Simulation summary

[r2SCAN meta-GGA] CoAu2AgIn (space group P3m1): volume per atom = 18.9 Å^3/atom
[rev-vdW-DF2] LuSc2N (space group R-3m): volume per atom = 18.6 Å^3/atom
[GFN1-xTB (tight binding)] B20 CoSi, +1.5% [111] uniaxial strain: volume per atom = 11.5 Å^3/atom
[r2SCAN meta-GGA] CuAgZnSnS4 (space group I-4): volume per atom = 21.3 Å^3/atom
[MACE-MPA-0 (machine-learned potential)] RbVBr3 (space group P63/mmc) (remark: not the ground state): volume per atom = 32.8 Å^3/atom; vs experiment: volume = 29.85 Å³/atom (diffraction)
[PET-MAD-S 1.6+D3(BJ) (machine-learned potential)] Ga2BAs3 (space group I-4m2), (001) biaxial strain, ε = -1.5%: volume per atom = 18.8 Å^3/atom
[PET-OMAD-S (machine-learned potential)] Ga2Al3P4As (space group Imm2), at p = 2 GPa: volume per atom = 20.3 Å^3/atom
[DFT-LDA] Al5N2P3 (space group R3m): volume per atom = 15.8 Å^3/atom
[GGA-PBEsol] Sc3In3GaN7 (space group R3m), (0001) biaxial strain, ε = -1%: volume per atom = 11.3 Å^3/atom
[r2SCAN-L] TiTa3N4 (space group P-6m2): volume per atom = 10.7 Å^3/atom
[HSE06 hybrid DFT] rhombohedral BaBiO3, -1.6% [0001] uniaxial strain: volume per atom = 16.3 Å^3/atom; vs experiment: unstrained BaBiO3 (R-3): volume = 16.52 Å³/atom (diffraction)
[GGA-PBEsol] β-cristobalite-type GeO2 (space group I-42d): volume per atom = 16.0 Å^3/atom; vs experiment: GeO2 (P42/mnm): volume = 9.20 Å³/atom (diffraction)